First-principles data

formula & space group & case & measured & functional & remark & result \\
\hline
Sn$_6$CoPd & R$\bar{3}$, rhombohedral & - & - & PBEsol & without LO-TO splitting & highest phonon wavenumber at q = 0 (without LO–TO splitting) 245 cm^-1 \\
NiCoW$_2$Nb$_4$ & R$\bar{3}$m, rhombohedral & -1% biaxial strain parallel to (0001) & - & LDA & - & average volume per atom 14.9 Å³ per atom \\
thortveitite-type magnesium pyrophosphate & - & - & - & r²SCAN & - & heat of formation -2.83 eV/atom \\
RbB$_3$S$_5$ & P1, triclinic & - & - & LDA & doubtful: it includes the strain energy of another functional's geometry & heat of formation -0.71 eV/atom \\
TaHf$_5$SiC$_3$ & P3m1, trigonal & - & - & r²SCAN & - & density ρ 11.87 g/cm³; avg. NN distance r$_{NN}$ 2.334 angstrom; cell length a 3.223 angstrom; cell length c 17.68 angstrom; average distance from the Hf site to its first coordination shell 2.586 angstrom \\
ZnV$_7$ & I4/mmm, tetragonal & - & - & LDA & - & average volume per atom 12.6 Å³ per atom \\
Pt$_6$TiHg & P4/mmm, tetragonal & - & - & vdW-DF-cx & - & D(E) averaged from about 0.2 eV below to about 0.2 eV above E$_F$ 0.763 states/eV per atom \\
In$_3$AgAs$_2$Te$_2$ & P$\bar{4}$m2, tetragonal & under +0.75% shear between [001] and [100] & - & r²SCAN & - & avg. NN distance r$_{NN}$ 2.702 angstrom; minimum first-shell distance around Te 2.769 angstrom; distance from tellurium to the furthest atom in its first coordination sphere 2.815 angstrom \\
zinc-blende vanadium monosulfide & - & - & VS (P63/mmc): volume = 14.21 Å³/atom (diffraction) & SevenNet-0 (machine-learned potential) & - & average volume per atom 18.6 Å³ per atom \\
WZ gallium arsenide & - & -3% biaxial strain parallel to (11$\bar{2}$0) & unstrained GaAs (F-43m): band gap = 1.42 eV (300 K, bulk); unstrained GaAs (zincblende, F-43m): hole mass = 0.45 m_e & HSE06 & - & calculated minimum direct band gap 1.124 eV; reciprocal of the direction-averaged inverse hole effective mass 0.190 m₀; energy relative to the unstrained structure 21.79 meV per atom; mean in-plane stress σ$_∥$ (positive = tensile) -5.140 GPa \\
Ni6AgAuZn4 & I4/mmm & - & - & PBEsol & - & elastic constant C$_{33}$ 190.3 GPa; elastic constant C$_{44}$ 116.1 GPa; Hill-averaged Poisson ratio 0.351; polycrystalline longitudinal elastic wave velocity v$_l$ 4.923 km s⁻¹; transverse elastic wave velocity in the polycrystal 2.361 km s⁻¹; Debye characteristic temperature from elastic data 343.9 K \\
Hg$_2$Cd$_2$SeTe$_3$ & Ima2, orthorhombic & - & - & PET-OMat-S (machine-learned potential) & - & bulk modulus 35 GPa \\
VMgO$_3$ & R$\bar{3}$, rhombohedral & ferromagnetic configuration & - & r2SCAN-L & - & D(E) averaged from about 0.4 eV below to about 0.4 eV above E$_F$ 0.490 states/eV per atom; spin polarization near the Fermi level 99.63 %; largest atomic spin magnetic moment 0.981 Bohr magnetons \\
Ni$_3$PdMn$_2$ & P2/m, monoclinic & - & - & PBEsol & - & magnetic moment per atom 1.54 μ_B/atom \\
AgGe$_2$Te$_3$ & C2/m, monoclinic & atomic ordering with C2/m symmetry & - & PBEsol & - & heat of formation -0.08 eV/atom \\
WNbCr$_2$N$_4$ & P3m1, trigonal & - & - & v2-sregTM & - & D(E) averaged from about 0.2 eV below to about 0.2 eV above E$_F$ 0.394 states/eV per atom \\